r2SCAN+rVV10 gives GdBrCl [R3m] a volume per atom of 27.9 Å^3/atom. r2SCAN+rVV10 gives Cu4SO4Te [P1] a volume per atom of 12.9 Å^3/atom. r2SCAN+rVV10 gives HfAl2Se5 [P21/m] a volume per atom of 26.2 Å^3/atom. Measurements on Ta2B (I4/mcm) find a volume of 13.56 Å³/atom (diffraction). r²SCAN gives Ta2B [I4/mcm] a volume per atom of 13.6 Å^3/atom. r²SCAN gives SnMgP2 [Pna21] a volume per atom of 25.0 Å^3/atom. r²SCAN gives GaMn3NbHf [P63mc] a volume per atom of 15.5 Å^3/atom. Experimentally, MnTe2O5 (P42/nbc) has a volume of 15.58 Å³/atom (diffraction). r2SCAN+U predicts that MnTe2O5 [P42/nbc] has a volume per atom of 15.7 Å^3/atom. r2SCAN+rVV10 predicts that VScCoS4 [C2/m] has a volume per atom of 17.5 Å^3/atom. r²SCAN predicts that ZnHfRuO6 [P42nm] has a volume per atom of 11.4 Å^3/atom. r2SCAN+U+rVV10 gives Ni2O3 [R-3c] a volume per atom of 9.0 Å^3/atom. HSEsol predicts that InBaLiP2 [P21/c] has a volume per atom of 24.3 Å^3/atom. r2SCANh gives Ti2P4TeSe11 [P1] a volume per atom of 30.2 Å^3/atom.